DFT results

AlB3N4 in P-6m2 by LDA => volume per atom 10 Å³/atom
PbCl$_{2}$ in Fm$\bar{3}$m, No. 225, +1.5% strain applied along the [110] axis by MACE-MPA-0 (machine-learned potential) => volume per atom 29 Å³/atom; vs experiment: unstrained PbCl2 (Pnma): volume 25.91 Å³/atom (diffraction)
V6CN2 in P312 by PBEsol => volume per atom 10 Å³/atom
Ge$_{2}$S$_{3}$Se in P3m1, No. 156 by LDA => volume per atom 19 Å³/atom
GeSiO$_{4}$ in C2, No. 5 by MACE-MPA-0 (machine-learned potential) => volume per atom 16 Å³/atom
Ca$_{2}$PbSnO$_{6}$ in Pmm2, No. 25 by MACE-MPA-0 (machine-learned potential) => volume per atom 16 Å³/atom
wurtzite InAs in P6$_{3}$mc, No. 186 by WC => volume per atom 28 Å³/atom; vs experiment: InAs (F-43m): volume 27.79 Å³/atom (diffraction)
Heusler TiRu2Al in Fm-3m by PBE => volume per atom 14 Å³/atom
HfCoNi$_{2}$Si$_{4}$ in Pm, No. 6, +2% strain applied along the [100] axis by PBEsol => volume per atom 13 Å³/atom
GaPb3 in P63/mmc, +2% biaxial strain in the (0001) plane by PBE => volume per atom 30 Å³/atom
WPt3Si4 in Pm by r2SCAN+rVV10 => volume per atom 15 Å³/atom
NbZrSi$_{4}$ in F222, No. 22, under 2.5 GPa by PBE => volume per atom 15 Å³/atom
NiCu$_{2}$Zn in P4/mmm, No. 123 by PBE => volume per atom 12 Å³/atom; vs experiment: volume 12.01 Å³/atom (diffraction)
Al$_{2}$SeS in R3m, No. 160 by PET-OMAD-S+D3(BJ) (machine-learned potential) => volume per atom 22 Å³/atom
HfVSe4 in P4/mmm by PET-OMat-S (machine-learned potential) => volume per atom 22 Å³/atom
Mg$_{4}$SeTe$_{3}$ in P3m1, No. 156, biaxial ε$_{∥}$ = -1%, (0001) plane by PBE => volume per atom 32 Å³/atom
CaPbTi$_{2}$O$_{5}$S in Amm2, No. 38, under 5 GPa by r2SCAN+rVV10 => volume per atom 14 Å³/atom
BaMg2P2 in P-3m1 by MACE-MPA-0 (machine-learned potential) => volume per atom 25 Å³/atom
Al3InN4 in Cm, -0.75% uniaxial strain along [010] by PET-OMat-S (machine-learned potential) => volume per atom 12 Å³/atom
Na$_{2}$CaH$_{2}$Cl$_{2}$ in P4/mmm, No. 123 by PET-MAD-S 1.6+D3(BJ) (machine-learned potential) => volume per atom 23 Å³/atom
Ag$_{3}$Cu$_{3}$Sn$_{2}$ in Pm, No. 6, biaxial ε$_{∥}$ = +0.8%, (001) plane by PET-MAD-S 1.6 (machine-learned potential) => volume per atom 17 Å³/atom
PtNi7Si8 in Cm, at 2.5 GPa by MACE-MPA-0 (machine-learned potential) => volume per atom 12 Å³/atom
GaInN$_{2}$ in P3m1, No. 156 by PBE => volume per atom 14 Å³/atom
KScSn2O6 in P4/mmm by PBEsol => volume per atom 13 Å³/atom